Task: estimate the DFT (r2SCAN) result for a La dopant on a Ra site in RaAs3 (C2/m) (1 in every 8 substituted).
Answer: energy of substitution 0.04 eV

Q: What does HSE06+D3(BJ) give for a Re dopant on a Se site (site 1 of 3) in HfSe3 (P21/m) (1 in every 24 substituted)?
A: The calculated energy of the lowest unoccupied state relative to the highest occupied state is 0.000 eV.

Q: What does hybrid DFT (HSE06) give for the (110) surface plane of CdSbO2Cl (P21/m) (6.6 Å thick)?
A: The surface energy γ is 0.32 J/m2.

Task: estimate the hybrid DFT (HSE06) result for a Cd dopant on a Fe site in cubic perovskite SrFeO3 (1 in every 7 substituted).
Answer: density of states within about 0.4 eV of the Fermi energy 0.070 states/eV per atom, DOS spin polarization near EF 99.10 %, total magnetization of the cell 22 μ_B and maximum spin magnetic moment on a single atom 3.322 μ_B

Q: What does DFT (r2SCAN) give for a Bi dopant on a Sn site in SrSnO3 (Cmcm) (1 in every 6 substituted) (remark: doubtful: the moment doesn't fit the electron count, so bands are partly filled on this k-mesh)?
A: The calculated max. energy gap near EF is 1.375 eV and the calculated energy of the lowest unoccupied state relative to the highest occupied state is 0.000 eV.
In experiments on undoped SrSnO3 (perovskite, Pnma), the optical gap is 4.06 eV.

Q: What does DFT-PBEsol give for a neutral vacant Mg site (next to 7 Ag and 7 Mg) in Mg4Ag3 (R-3) (28-atom simulation cell)?
A: The density of states within about 0.4 eV of the Fermi energy is 0.318 states/eV per atom.

Task: estimate the PET-OMat-S+D3(BJ) (machine-learned potential) result for ordered In0.5Al0.5Sb (R3m).
Answer: ΔHf -0.03 eV per atom

Task: estimate the DFT (r2SCAN) result for LuPtSn (P31m).
Answer: density of states within about 0.4 eV of the Fermi energy 0.331 states/eV per atom

Task: estimate the DFT-PBEsol result for Mg2Pb3S3Se2 (R3m).
Answer: electron effective mass m* 0.27 m0

Task: estimate the DFT (r2SCAN) result for Sr2CdTeO6 (C2/m).
Answer: ΔHf -2.17 eV per atom

Task: estimate the hybrid DFT (HSE06) result for the (100) surface of Zr6PdIn (I4/mmm) (8.8 Å film).
Answer: WF 3.77 eV

Task: estimate the DFT (r2SCAN) result for the (110) surface plane of Co2Pt2NiAl (P4mm) (7.6 Å thick) (remark: doubtful).
Answer: magnetic moment per atom 0.78 μB/atom

Task: estimate the DFT (r2SCAN) result for Ta (P63/mmc).
Answer: V/N 18.6 Å³/atom
In experiments on Ta (P-421m), the volume is 18.34 Å³/atom (diffraction).

Task: estimate the DFT-PBEsol result for a F dopant on an O site (4-fold site) in HfO2 (Pca21) (1 in every 16 substituted).
Answer: energy of substitution 2.24 eV

Q: What does HSE12s give for a neutral vacant Au site (site 4 of 5) in Au12AgZn3 (P4/mmm) (32-atom simulation cell)?
A: The density of states within about 0.4 eV of the Fermi energy is 0.232 states/eV per atom.

Q: What does SOGGA give for a neutral vacant Pt site (next to 5 Pd and 7 Pt) in Pt4Pd3 (Immm) (35-atom simulation cell)?
A: The density of states within about 0.4 eV of the Fermi energy is 1.597 states/eV per atom.

Task: estimate the hybrid DFT (HSE06) result for a neutral Te-on-Cd antisite (site 4 of 6) in ordered CdS0.5Te0.5 (P3m1) (36-atom host supercell, chemical potentials taken from the elemental phases).
Answer: defect formation enthalpy ΔHf 2.56 eV

Task: estimate the WC result for the (100) surface of WRuNi2 (I4/mmm) (5.4 Å film) (remark: doubtful: it includes the strain energy of another functional's geometry).
Answer: surface energy γ 3.43 J/m2

Q: What does DFT-PBEsol give for a neutral vacant In site (site 1 of 5) in In5Ga2P6As (R3m) (42-atom simulation cell)?
A: The avg. 1NN radial relaxation around the defect (+ outward, − inward) is -0.317 angstrom and the largest atomic shift in the host crystal is 0.407 angstrom.

Task: estimate the DFT-PBEsol result for DyPd2Pb (Fm-3m).
Answer: calculated band gap 0.00 eV

Task: estimate the DFT-PBEsol result for CeRuSiH (P4/nmm).
Answer: cell length a 4.128 angstrom and lattice parameter c 7.031 angstrom
In experiments on it, a = 4.18, c = 7.512 Å.

Q: What does DFT-PBEsol give for the (10-10) surface plane of Mg2RhAl3 (P63/mmc) (13.6 Å thick)?
A: The density of states within about 0.2 eV of the Fermi energy is 0.415 states/eV per atom.

Task: estimate the DFT (r2SCAN) result for Ru substituting for Ti in MoSi2-type Ti2Pd (I4/mmm) (1 in 18).
Answer: energy of substitution 0.39 eV

Task: estimate the DFT (r2SCAN) result for WRuCuNi (Pmmm).
Answer: density of states within about 0.4 eV of the Fermi energy 0.687 states/eV per atom, shear modulus (VRH average) 95.85 GPa, aggregate Young's modulus Y (VRH) 256.6 GPa, ΔE_mix vs. P4/mmm WRuNi2 and P4/mmm WRuCu2 5.917 meV/atom, Voigt-Reuss-Hill Poisson ratio ν_VRH 0.338 and longitudinal sound velocity vl (polycrystalline) 5.453 km/s